Computed values

Q: What does PET-OMAD-S (machine-learned potential) give for a two-dimensional structure of CuCa2O2Br2 (+0.8% equibiaxial in-plane strain) (remark: without LO-TO splitting)?
A: The highest zone-center phonon frequency is 595 cm-1.

Q: What does MACE-MPA-0 (machine-learned potential) give for BaSr2Ru3O9 (P4/mmm) (remark: without LO-TO splitting)?
A: The highest zone-center phonon frequency is 610 cm-1.

Q: What does DFT (LDA) give for zinc-blende gallium monoarsenide (F-43m) (uniaxial strain ∥ [110]: +4.5%) (remark: without LO-TO splitting)?
A: The highest zone-center phonon frequency is 273 cm-1.
In experiments on unstrained GaAs (F-43m), the highest zone-centre phonon is 268.2 cm⁻¹ (far-infrared ellipsometry).

Task: estimate the DFT-r2SCAN result for B2 NiMn (Pm-3m) (remark: without LO-TO splitting).
Answer: highest zone-center phonon frequency 257 cm-1

Q: What does SevenNet-l3i5 (machine-learned potential) give for indium gold selenide (InAuSe) (P4/mmm) (remark: without LO-TO splitting)?
A: The highest zone-center phonon frequency is 119 cm-1.

Q: What does DFT-PBEsol give for titanium tungsten nitride (TiWN2) (P-6m2) (under 4 GPa pressure) (remark: without LO-TO splitting)?
A: The highest zone-center phonon frequency is 640 cm-1.

Task: estimate the PET-OMat-S (machine-learned potential) result for silver indium vanadium oxide (AgInV2O6) (P4/mmm) (remark: without LO-TO splitting).
Answer: highest zone-center phonon frequency 839 cm-1

Task: estimate the GFN1-xTB (tight binding) result for CuAu-ordered GaP0.5As0.5 ((001) in-plane biaxial strain of -2%) (remark: without LO-TO splitting).
Answer: highest zone-center phonon frequency 305 cm-1

Q: What does MACE-MPA-0+D3(BJ) (machine-learned potential) give for Al2GeO5 (Pnma) (remark: without LO-TO splitting)?
A: The highest zone-center phonon frequency is 1027 cm-1.

Task: estimate the PET-OMat-S (machine-learned potential) result for a sheet of Ga2SeS (-2% biaxial strain in its plane) (remark: without LO-TO splitting).
Answer: highest zone-center phonon frequency 334 cm-1

Q: What does DFT-PBEsol give for a sheet of GaSe (-0.8% uniaxial strain along a shortest lattice vector) (remark: without LO-TO splitting)?
A: The highest zone-center phonon frequency is 314 cm-1.

Q: What does DFT (LDA) give for Ca2PCl (P3m1) (remark: without LO-TO splitting)?
A: The highest zone-center phonon frequency is 280 cm-1.